crystal, symmetry, system, method, remark, result, measured
cubic antiperovskite Ba3SnO, -, +2.4% biaxial strain in the (110) plane, PBEsol, -, volume 32.4 Å³/atom, unstrained Ba3SnO (Pm-3m): volume 32.34 Å³/atom (diffraction)
ordered Sn0.5Ge0.5O, "Pc, no. 7", -, mBJ, -, onset of strong absorption (10 per μm) 3.361 eV; reflectance at 589 nm 18.86 %; refractive index at 589 nm 2.535; extinction coefficient at 589 nm 0.000; refractive index at 193 nm 1.647; extinction coefficient at 193 nm 1.160, -
Ni2CuIn5, Imm2, -, PET-OMAD-S (machine-learned potential), -, volume 19.3 Å³/atom, -
Ti2Ag3, "I4/mmm, no. 139", at 15 GPa, r²SCAN, -, density of states within about 0.2 eV of the Fermi level 0.579 states/eV per atom; spin polarisation near the Fermi level 0.62 %; largest spin moment on one atom 0.834 μB, -
Gd2PdAl4Si2, I4/mmm, -, r²SCAN, doubtful: it includes the strain energy of another functional's geometry, energy of formation -0.66 eV/atom, -
Ga4N3P, R3m, at 4 GPa, r²SCAN, -, density of states within about 0.2 eV of the Fermi level 0.048 states/eV per atom, -
PdAu3Sb6, "P3m1, no. 156", -, r²SCAN, -, density of states within about 0.2 eV of the Fermi level 0.548 states/eV per atom, -
orthorhombic Ti3Sn, -, -, PBEsol, -, density of states within about 0.2 eV of the Fermi level 0.958 states/eV per atom, -